hafnium silver zinc nitride Hf₄AgZnN₂ [P6̄m2, hexagonal] by MS-PBEl => density of states within about 0.2 eV of the Fermi energy 0.477 states/eV per atom
In₄NPAs₂ [P4̄m2, tetragonal] by PET-OMAD-S (machine-learned potential) => atomic volume 23.8 Å³/atom
indium gallium arsenide In₂Ga₅As₇ [R3m, rhombohedral] by r2SCAN => E_f -0.41 eV atom⁻¹
CaMgAsO4F [C2/c] by PBEsol+D3 (remark: doubtful: it includes the strain energy of another functional's geometry) => E_f -2.65 eV atom⁻¹
Ca4Au4As3P [Fmm2] by PET-OMAD-S (machine-learned potential) => atomic volume 21.7 Å³/atom
Au-Ag compound Au₃Ag₂ [C2/m, monoclinic], under 8 GPa by r2SCAN-L => calculated band gap Eg 0.00 eV
ordered Mg₀.₅Hg₀.₅SiAs₂ [I4̄, tetragonal] by WC => calculated band gap Eg 0.69 eV
NaHgBiBr₃Cl₃ [P1, triclinic] by r2SCAN+D4 => calculated band gap Eg 3.24 eV
CsAuF6 [R-3], -1% biaxial strain in the (10-10) plane by r2SCAN => energy relative to the unstrained structure 0.392 meV atom⁻¹, mean in-plane stress σ∥ (positive = tensile) -0.302 GPa
W-Mo compound W₅Mo₄ [I4/mmm, tetragonal], (100)-plane biaxial strain: -2% by r2SCAN => atomic volume 15.4 Å³/atom
Na3LiSr2O4 [Cm], +2% biaxial strain in the (100) plane by HSE06 => calculated band gap Eg 4.36 eV
palladium telluride PdTe₂ [P3̄m1, trigonal], -2% [112̄0] uniaxial strain by HSE06 => lowest optical-branch frequency at the BZ center (negative for an imaginary mode) 62.29 cm-1
La₂CuPtAu₂Ge₄ [C222, orthorhombic] by r2SCAN => mean interatomic distance between platinum and its 4 nearest neighbouring atoms 2.589 Å
TaRu7 [P-6m2] by PBEsol => B0 317 GPa
Cu-Rh-Al compound CuRh₂Al [Fm3̄m, cubic] by PET-OMat-S (machine-learned potential) => E_f -0.53 eV atom⁻¹
AgGa₂AsS₂ [I4̄m2, tetragonal] by PBEsol => atomic volume 21.6 Å³/atom
Sr-La-Ag-Bi compound SrLaAg₂Bi₂ [P3̄m1, trigonal] by LDA (VWN) => density of states within about 0.2 eV of the Fermi energy 0.431 states/eV per atom
ordered Hf₀.₅Zr₀.₅O₂ [Pc, monoclinic], (001)-plane biaxial strain: -1% by PBEsol => calculated band gap Eg 4.00 eV
Na4OBrI [I4mm] by PBEsol => VRH shear modulus G 13.01 GPa, aggregate Young's modulus Y (VRH) 33.06 GPa, C11 49.19 GPa, C12 13.29 GPa, C13 12.89 GPa
SiC [Imm2, orthorhombic], under 2 GPa by r2SCAN => atomic volume 11.2 Å³/atom; vs experiment: SiC (R3m) at ambient pressure: volume = 10.33 Å³/atom (diffraction)
ordered Ge₀.₉Si₀.₁ [I4̄, tetragonal] by r2SCAN => cell length a 8.930 Å, c-axis length 5.648 Å, density ρ 5.027 g/cm³, mean distance to the closest neighbouring atom 2.430 Å, mean interatomic distance between germanium and its 4 nearest neighbouring atoms 2.450 Å
barium copper arsenide BaCu₄As₂ [Cmmm, orthorhombic], ε_biax = +2.4% in the (100) plane, all other strains zero by r2SCAN (remark: doubtful) => energy relative to the unstrained structure 10.37 meV atom⁻¹
ordered Mg₀.₅Zn₀.₅O [P6̄m2, hexagonal], (101̄0)-plane biaxial strain: +1% by PBEsol => energy relative to the unstrained structure 0.898 meV atom⁻¹, mean in-plane stress σ∥ (positive = tensile) 1.608 GPa
wurtzite GaAs [P6₃mc, hexagonal], (112̄0)-plane biaxial strain: +3% by GFN1-xTB (tight binding) => energy relative to the unstrained structure 14.90 meV atom⁻¹, mean in-plane stress σ∥ (positive = tensile) 3.205 GPa